How well do first-principles methods describe C3H10ClNO3 (P212121)?

Volume
- calculated, r²SCAN+rVV10: 9.68 Å³/atom
- expt.: 10.04 Å³/atom (150 K, diffraction)